First-principles data

Crystal & Symmetry & Theory & Mean atomic volume [Å³/atom] & experiment \\
\hline
BeMgSe₂ & I4̄2d & HSE06 & 21.3 & - \\
Na3Rh4Si4 & I-43m & r2SCAN & 17.8 & - \\
Al₃AgTe₅ & Cc & r2SCAN & 31.5 & - \\
Fe₄Tl₃F₁₃ & I4/mmm & r2SCAN & 13.5 & - \\
RhMn₂Li₃P₃ & P4/nmm & r2SCAN & 15.9 & - \\
SnSe & Pnma & vdW-DF-cx & 26.0 & SnSe (Fm-3m): volume 27.27 Å³/atom (diffraction) \\
ordered AlSb₀.₇₅As₀.₂₅ & I4̄2m & r²SCAN+rVV10 & 27.4 & - \\
Li₇O₂N & Immm & PBE & 8.3 & - \\
CsAlF4 & I41/a & r2SCAN & 19.8 & CsAlF4 (P-62m): volume 16.12 Å³/atom (diffraction) \\
K3OI & Pm-3m & PBE & 31.1 & volume 29.49 Å³/atom (diffraction) \\
AlSc₂ & I4/mcm & r2SCAN & 22.7 & - \\
AlPd₃Tm₃Ge₂ & P6̄2m & PBE & 19.0 & - \\